| compound | space group | system | theory | remark | result | experiment |
|---|---|---|---|---|---|---|
| MoTeO<sub>6</sub> | Pmn2<sub>1</sub> | (010) plane strained biaxially by +2%, remaining dimensions unchanged | rev-vdW-DF2 | doubtful | DOS near E<sub>F</sub> (about ±0.4 eV) 0.186 states/eV per atom | - |
| Ga<sub>3</sub>Lu | Pm-3m | +1.5% [111] uniaxial strain | BLYP | - | lowest q = 0 optical phonon frequency ν<sub>opt</sub> (minus sign if imaginary) 43.00 cm⁻¹ | - |
| PbSn<sub>3</sub>Se<sub>2</sub>Te<sub>2</sub> | I4/mmm | +1.5% biaxial strain parallel to (001) | DFT (LDA) | doubtful: the k-mesh, or the interpolation on it, may be too coarse | lattice constant c 12.19 Å; mean nearest-neighbour distance 3.038 Å; shortest center-to-vertex distance in the Se coordination polyhedron 3.046 Å | - |
| rock-salt NaI | - | - | PET-OMat-S (machine-learned potential) | - | cell volume per atom 34.9 Å^3/atom | volume 33.90 Å³/atom (diffraction) |
| ZrTi2TaSi8 | Pmm2 | - | rSCAN | - | DOS near E<sub>F</sub> (about ±0.4 eV) 0.336 states/eV per atom | - |
| Fe2NF | R3m | - | DFT (PBEsol) | - | mass per unit volume 5.587 g/cm³; mean nearest-neighbour distance 1.851 Å; cell parameter a 2.964 Å; lattice constant c 16.95 Å; mean first-shell distance at the Fe site 1.772 Å | - |
| NiPd | R-3m | - | optB88-vdW | - | DOS near E<sub>F</sub> (about ±0.2 eV) 1.557 states/eV per atom; mean magnitude of the group velocity on the Fermi surface 2.904 10⁵ m/s; spin polarization near E<sub>F</sub> -75.58 %; largest atomic spin magnetic moment 0.781 μ_B | - |
| ordered Rb<sub>0.5</sub>K<sub>0.5</sub>ZnF<sub>3</sub> | P4/mmm | - | DFT (PBEsol) | - | heat of formation -2.54 eV/atom | - |